Calculations on Zr2As [P4/nmm] with HSE06 yield a calculated band-gap energy of 0.00 eV. With rev-vdW-DF2, we obtain for CsAlSe2 [Ama2] a calculated band-gap energy of 2.42 eV. Calculations on PbGeCl2I2 [P-1] with LDA yield a calculated band-gap energy of 2.18 eV. Calculations on wurtzite ZnO [P63mc] with HSE06 yield a calculated band-gap energy of 2.34 eV. In experiments on it, the band gap is 3.2 eV (wurtzite). Calculations on HgIn2PbCl4 [C2/m] with SOGGA yield a calculated band-gap energy of 0.77 eV. With HSE03, we obtain for Mn3HgTe4 [Pm] (remark: not the ground state) a calculated band-gap energy of 0.89 eV. Calculations on Zn2ZrO4 [Imma] with HSE06 yield a calculated band-gap energy of 3.90 eV. Calculations on PdP2O6 [Pmna] (+3% [100] uniaxial strain) with PBEsol yield a calculated band-gap energy of 1.80 eV. With HSE06, we obtain for Bi2Te2O7 [C2/m] (uniaxially strained by +2% along [100], zero transverse strain) a calculated band-gap energy of 3.70 eV. Calculations on Sc2Te2Se [Cc] (shear strain of +3% between the [010] and [001] directions) with GW (G₀W₀@HSE06) yield a calculated band-gap energy of 1.55 eV. Calculations on FeRu3Ga12 [Amm2] (+1.2% biaxial strain in the (001) plane) with evGW0@r²SCAN yield a calculated band-gap energy of 0.38 eV. With HSE06, we obtain for SnTiS2Se2 [P3m1] a calculated band-gap energy of 0.72 eV. Calculations on MgTiTeO6 [P312] with PBEsol yield a calculated band-gap energy of 2.31 eV. With HSE12s+SOC, we obtain for MoRu [P2_1/m] a calculated band-gap energy of 0.00 eV. In experiments on Mo0.5Ru0.5 (alloy), the band gap is 0 eV (a metal, no gap). With r2SCAN, we obtain for ScPtCo4 [F-43m] a calculated band-gap energy of 0.00 eV. Calculations on Pd3Ga [Pm-3m] with AM05 yield a calculated band-gap energy of 0.00 eV. Calculations on NiCu2Pt [P4/mmm] with PBEsol yield a calculated band-gap energy of 0.00 eV. Calculations on SrCaCu2Si2 [P4mm] with HSE12s+SOC yield a calculated band-gap energy of 0.00 eV. Calculations on MgLa2SiO6 [R-3] with HSE06 yield a calculated band-gap energy of 5.41 eV. With HSE12s, we obtain for MnFe2Ni [I4/mmm] a calculated band-gap energy of 0.00 eV. With GLLB-SC, we obtain for SbNO [Cc] a calculated band-gap energy of 3.14 eV. Calculations on PbHfO3 [R3m] ((0001) in-plane biaxial strain of -1.5%) with LDA (VWN) yield a calculated band-gap energy of 2.99 eV. As measured, unstrained PbHfO3 (perovskite, Pbam) has a band gap of 3.4 eV (optical measurement). With r²SCAN0, we obtain for AlBP2 [P-4m2] (-0.5% uniaxial strain along [110]) a calculated band-gap energy of 2.15 eV. Calculations on BaCl4 [P-1] with DD-PBE0 yield a calculated band-gap energy of 5.12 eV.